Zn$_4$SeTe$_2$S [#8], +1.6% uniaxial strain along [001] / HSE / longest distance from Zn to its first shell of neighbours: 2.680 Å / mean transverse strain: -0.431 %
orthorhombic palladium monogermanide / r²SCAN / lattice constant a: 5.753 Å / lattice constant b: 3.583 Å / lattice constant c: 6.265 Å / density: 9.209 g/cm³ / mean distance to the nearest neighbour: 2.492 Å / shortest distance from Pd to its first shell of neighbours: 2.492 Å; vs measured: a = 5.8, b = 3.5 Å (powder, X-ray diffraction, on the paper's own axes)
LaSn [#63], +1.5% shear strain between [100] and [010] / HSE / calculated band gap: 0.00 eV
A-gadolinium sesquioxide, +0.8% biaxial strain in the (11-20) plane / PET-OMat-S (machine-learned potential) / volume: 14.6 Å³ per atom; vs measured: unstrained Gd2O3 (Ia-3): volume = 15.70 Å³/atom (diffraction)
V2FeCo3 [C2], +3% biaxial strain in the (001) plane / GGA-PBEsol / magnetic moment: 0.57 μB per atom
Sn2ZrGe3Se12 [P1] / HSE / calculated band gap: 2.04 eV
polar orthorhombic zirconium(IV) oxide, +3% biaxial strain in the (010) plane, other dimensions held / MS1 (remark: doubtful) / electron effective mass: 1.65 electron masses
Fe7Pt [Cmmm], -1% biaxial strain in the (010) plane / GGA-PBEsol / volume: 11.6 Å³ per atom
Hf$_2$TaCo$_9$ [#166], +0.75% biaxial strain in the (0001) plane / GGA-PBEsol / density of states within about 0.4 eV of the Fermi level: 1.427 states/eV per atom / energy relative to the unstrained cell: 2.013 meV/atom / mean in-plane stress, positive in tension: 3.455 GPa
Co$_2$Ir$_3$Al$_4$ [#47], spins up-up-down / r²SCAN (remark: doubtful) / energy relative to the parallel start: 1.637 meV per Co atom
La$_4$Y$_2$Si$_3$Se$_3$ [#12] / r²SCAN / volume: 28.3 Å³ per atom
La$_4$InGaN$_2$ [#187] / GGA-PBEsol / elastic constant C33: 102.5 GPa / elastic constant C44: 12.53 GPa / Poisson's ratio (Hill average): 0.392 / longitudinal speed of sound in a polycrystal: 3.486 km/s / transverse speed of sound in a polycrystal: 1.471 km/s / elastic Debye temperature: 172.1 K